Computed values

With r2SCAN+rVV10, we obtain for C9H6F3NOS (P21) a gap slope with pressure of -138 meV/GPa, a theoretical gap slope with log volume of 1.55 eV, a theoretical least direct gap slope with log volume of 1.52 eV and a hydrostatic bulk modulus of 11.2 GPa.
With r2SCAN+rVV10, we obtain for Bi₂CaS₄ (R3̄m, no. 166) a gap slope with pressure of -123 meV/GPa, a theoretical gap slope with log volume of 4.37 eV, a theoretical least direct gap slope with log volume of 4.37 eV and a hydrostatic bulk modulus of 35.5 GPa.
With r2SCAN+rVV10, we obtain for TiBa₂S₄ (P2₁/c, no. 14) a gap slope with pressure of -11.4 meV/GPa, a theoretical gap slope with log volume of 0.43 eV, a theoretical least direct gap slope with log volume of 0.40 eV and a hydrostatic bulk modulus of 38.3 GPa.
With r²SCAN, we obtain for ScCuCaTe₂Se (Cmcm, no. 63) a gap slope with pressure of -41.4 meV/GPa, a theoretical gap slope with log volume of 2.17 eV, a theoretical least direct gap slope with log volume of 1.64 eV and a hydrostatic bulk modulus of 52.3 GPa.
With r2SCAN+U, we obtain for ZnCoTiP₃O₁₂ (R3c, no. 161) a gap slope with pressure of 28.3 meV/GPa, a theoretical gap slope with log volume of -4.13 eV, a theoretical least direct gap slope with log volume of -4.11 eV, a log moment slope with log volume of 0.00 and a hydrostatic bulk modulus of 146 GPa.
Calculations on CoSO4·H2O (C2/c) with r2SCAN+U yield a gap slope with pressure of 4.5 meV/GPa, a theoretical gap slope with log volume of -0.25 eV, a theoretical least direct gap slope with log volume of -0.25 eV, a log moment slope with log volume of 0.01 and a hydrostatic bulk modulus of 56.0 GPa. As measured, CoSO4·H2O (C2/c) has a bulk modulus of 53 GPa (single crystal, 295 K, single-crystal XRD in a diamond anvil cell).
Calculations on TaSr₂O₃N (Cmcm, no. 63) with r²SCAN yield a gap slope with pressure of -2.6 meV/GPa, a theoretical gap slope with log volume of 0.37 eV, a theoretical least direct gap slope with log volume of 0.41 eV and a hydrostatic bulk modulus of 139 GPa.
Calculations on GaMnNd₃S₇ (P6₃, no. 173) with r²SCAN (remark: 4f levels left out; 4f moments left out) yield a gap slope with pressure of -3.8 meV/GPa, a theoretical gap slope with log volume of 0.23 eV, a theoretical least direct gap slope with log volume of 0.31 eV, a log moment slope with log volume of 0.16 and a hydrostatic bulk modulus of 60.6 GPa.
With r²SCAN, we obtain for LaYP₂O₈ (P3̄m1, no. 164) a gap slope with pressure of 62.3 meV/GPa, a theoretical gap slope with log volume of -6.88 eV, a theoretical least direct gap slope with log volume of -6.95 eV and a hydrostatic bulk modulus of 110 GPa.
With r2SCAN+U, we obtain for Ti₂CrO₅ (P1̄, no. 2) a gap slope with pressure of -12.5 meV/GPa, a theoretical gap slope with log volume of 2.54 eV, a theoretical least direct gap slope with log volume of 2.38 eV, a log moment slope with log volume of 0.28 and a hydrostatic bulk modulus of 203 GPa.
With r2SCAN+U, we obtain for clinopyroxene MnCaSi₂O₆ a gap slope with pressure of -11.1 meV/GPa, a theoretical gap slope with log volume of 1.12 eV, a theoretical least direct gap slope with log volume of -0.89 eV, a log moment slope with log volume of 0.07 and a hydrostatic bulk modulus of 101 GPa. In experiments on MnCaSi2O6 (C2/c), the bulk modulus is 97.3 GPa (single crystal, high-pressure single-crystal X-ray diffraction).
With r2SCAN+rVV10, we obtain for C₆H₄N₂O₄ (P2₁/c, no. 14) a gap slope with pressure of -171 meV/GPa, a theoretical gap slope with log volume of 2.65 eV, a theoretical least direct gap slope with log volume of 2.54 eV and a hydrostatic bulk modulus of 15.4 GPa.
Calculations on In2F3 (C2/m) with r²SCAN yield a gap slope with pressure of -120 meV/GPa, a theoretical gap slope with log volume of 4.19 eV, a theoretical least direct gap slope with log volume of 1.11 eV and a hydrostatic bulk modulus of 34.8 GPa.
With r2SCAN+U+rVV10, we obtain for CoHPO₃·H₂O (Pca2₁, no. 29) a gap slope with pressure of -8.8 meV/GPa, a theoretical gap slope with log volume of 0.44 eV, a theoretical least direct gap slope with log volume of 0.37 eV, a log moment slope with log volume of 0.00 and a hydrostatic bulk modulus of 49.9 GPa.
Calculations on Na₃TeF (Pm3̄m, no. 221) with r²SCAN yield a gap slope with pressure of 148 meV/GPa, a theoretical gap slope with log volume of -4.87 eV, a theoretical least direct gap slope with log volume of -4.99 eV and a hydrostatic bulk modulus of 33.0 GPa.
Calculations on V₂Se₉ (C2/c, no. 15) with r2SCAN+rVV10 yield a gap slope with pressure of -125 meV/GPa, a theoretical gap slope with log volume of 2.20 eV, a theoretical least direct gap slope with log volume of 2.00 eV, a log moment slope with log volume of 0.70 and a hydrostatic bulk modulus of 17.6 GPa.